| compound | space group | method | r2SCAN E_g w/o SOC [eV] | expt. |
|---|---|---|---|---|
| ferrielectric copper indium phosphorus sulfide | - | DFT-r2SCAN | 1.93 | - |
| Ca(AsF3)(AsF6)2 | P212121 | DFT-r2SCAN | 6.13 | - |
| C8H8N2O2 | #2 | DFT-r2SCAN | 3.22 | - |
| InHCl4 | #15 | DFT-r2SCAN | 4.34 | - |
| sodium thallium indium bromide Na2Tl3InBr6 | #12 | DFT-r2SCAN | 2.06 | - |
| barium zinc scandium oxide Ba3Zn5Sc2O11 | #216 | DFT-r2SCAN | 3.04 | - |
| cesium barium vanadium sulfide CsBaVS4 | #11 | DFT-r2SCAN | 1.77 | - |
| C4H2N5NaO | P21/c | DFT-r2SCAN | 4.19 | - |
| Y2AgCuO4 | P-6m2 | DFT-r2SCAN | 2.36 | - |
| TlSnBrF2 | #11 | DFT-r2SCAN | 3.02 | - |
| cesium bismuth tin telluride CsBiSnTe3 | #11 | DFT-r2SCAN | 1.02 | - |
| lithium bismuth fluoride LiBiF4 | #88 | DFT-r2SCAN | 5.40 | - |
| Cs3AuI2 | Immm | DFT-r2SCAN | 3.62 | - |
| dicalcium magnesium disilicate | #14 | DFT-r2SCAN | 5.46 | Ca2MgSi2O7 (P-421m): optical gap = 7.0 eV (roughly, between 10 K and room temperature, from the excitation spectra of Eu²⁺) |
| Sr2Pa(SH)S4 | #36 | DFT-r2SCAN | 1.75 | - |